Simulation summary

Compound, Symmetry, Method, Volume per atom [Å3/atom], experiment
lanthanum metaborate (LaB₃O₆), #14, DFT-r2SCAN, 9, LaB3O6 (C2/c): volume = 10.53 Å³/atom (diffraction)
CuS₂F, #20, r2SCAN+rVV10, 16, -
Cu3VTe2Se2, Cmm2, DFT-r2SCAN, 24, -
RbPdF₃, #221, DFT-r2SCAN, 16, -
TcBr3, Pmmn, r2SCAN+rVV10, 27, "volume = 26.39 Å³/atom (149 K, diffraction)"
beryllium diphosphide (BeP₂), #14, DFT-r2SCAN, 16, -
Lu₂CdS₄, #227, DFT-r2SCAN, 24, volume = 23.41 Å³/atom (diffraction)
CsZnBP2O8, P-1, DFT-r2SCAN, 14, volume = 14.38 Å³/atom (diffraction)
Th2N2S, P-3m1, DFT-r2SCAN, 19, -
sekaninaite (Fe₂Al₄Si₅O₁₈), -, r2SCAN+U, 14, "volume = 13.56 Å³/atom (298 K, diffraction)"
diiodine pentoxide (I₂O₅), #14, r2SCAN+rVV10, 15, -
Ag₂SiTe₂Se, #36, r2SCAN+rVV10, 28, -
AgRh(SO₄)₂, #12, DFT-r2SCAN, 12, -
BiPdSe, P213, DFT-r2SCAN, 23, -
CdCON₂H₄Cl₂, #2, r2SCAN+rVV10, 13, volume = 13.31 Å³/atom (diffraction)
Mn₄Nb₂O₉, #165, r2SCAN+U, 12, volume = 11.74 Å³/atom (diffraction)
YZn₃As₃, #194, DFT-r2SCAN, 21, -
Ag₂CdSiSe₃S, #8, r2SCAN+rVV10, 24, -
Ag2MgSnS4, I-4, DFT-r2SCAN, 24, -
AgMnF₄, #14, r2SCAN+U, 13, -
anti-bixbyite magnesium phosphide, -, DFT-r2SCAN, 22, volume = 21.65 Å³/atom (diffraction)
La₃CoO₆, #36, r2SCAN+U, 16, -
barium bismuthate (BaBiO₃), #221, DFT-r2SCAN, 17, BaBiO3 (C2/m): volume = 16.51 Å³/atom (diffraction)
FeCrTeO₆, #102, r2SCAN+U, 11, -
Li₅NBr₂, #71, DFT-r2SCAN, 17, -
beta-copper pyrovanadate, #15, DFT-r2SCAN, 13, volume = 13.30 Å³/atom (diffraction)
double perovskite Sr₂InOsO₆, -, DFT-r2SCAN, 13, -
SrI₃, #2, r2SCAN+rVV10, 43, -
KMgAs, #129, r2SCAN+rVV10, 26, -
Sr2(CN2)F2, P-3m1, DFT-r2SCAN, 17, -
elpasolite Cs2LiYCl6, Fm-3m, r2SCAN+rVV10, 28, volume = 28.82 Å³/atom (diffraction)
Nb₂Se, #12, DFT-r2SCAN, 19, volume = 18.51 Å³/atom (diffraction)